With PET-OMAD-S (machine-learned potential), we obtain for GeSi₃C₆ (#8) (under 10 GPa pressure) (remark: without LO-TO splitting) a highest phonon wavenumber at q = 0 (without LO–TO splitting) of 1080 cm^-1. With PET-MAD-S 1.6 (machine-learned potential), we obtain for WGe₂ (tungsten digermanide) (#139) (+1% axial strain along [110] at fixed cross-section) (remark: without LO-TO splitting) a highest phonon wavenumber at q = 0 (without LO–TO splitting) of 262 cm^-1. With PBEsol, we obtain for LiCuH (#123) (remark: without LO-TO splitting) a highest phonon wavenumber at q = 0 (without LO–TO splitting) of 625 cm^-1. With GFN1-xTB (tight binding), we obtain for rock-salt InN (Fm-3m) (+2.25% shear strain between [110] and [001]) (remark: without LO-TO splitting) a highest phonon wavenumber at q = 0 (without LO–TO splitting) of 257 cm^-1. Measurements on InN (F-43m) find a highest zone-centre phonon of 457 cm⁻¹ (film, Raman scattering). Calculations on alpha-SrSiO3 (C2/c) with PET-OMAD-S (machine-learned potential) (remark: without LO-TO splitting) yield a highest phonon wavenumber at q = 0 (without LO–TO splitting) of 1110 cm^-1. Calculations on Al₆PSb₅ (#25) with PET-OMat-S (machine-learned potential) (remark: without LO-TO splitting) yield a highest phonon wavenumber at q = 0 (without LO–TO splitting) of 393 cm^-1. With PBEsol, we obtain for Ta₂N (ditantalum nitride) (#162) (remark: without LO-TO splitting) a highest phonon wavenumber at q = 0 (without LO–TO splitting) of 632 cm^-1. With PBEsol, we obtain for hexagonal Ga2S3 (P61) (+2% biaxial strain in the (11-20) plane, other dimensions held) (remark: without LO-TO splitting) a highest phonon wavenumber at q = 0 (without LO–TO splitting) of 391 cm^-1. As measured, unstrained Ga2S3 (Cc) has a highest zone-centre phonon of 411 cm⁻¹ (powder, infrared spectroscopy). Calculations on BaMg₂S₃ (#71) with PET-OMat-S (machine-learned potential) (remark: without LO-TO splitting) yield a highest phonon wavenumber at q = 0 (without LO–TO splitting) of 330 cm^-1. Calculations on La₂RhAu (#38) with PET-MAD-S 1.6 (machine-learned potential) (remark: without LO-TO splitting) yield a highest phonon wavenumber at q = 0 (without LO–TO splitting) of 124 cm^-1. With PBEsol, we obtain for SrGaN (P4/nmm) (-3% uniaxial strain along [100]) (remark: without LO-TO splitting) a highest phonon wavenumber at q = 0 (without LO–TO splitting) of 676 cm^-1. Calculations on Ag₂HgGeTe₄ (#121) (+1.5% isotropic strain within the (100) plane) with PBEsol (remark: without LO-TO splitting) yield a highest phonon wavenumber at q = 0 (without LO–TO splitting) of 213 cm^-1.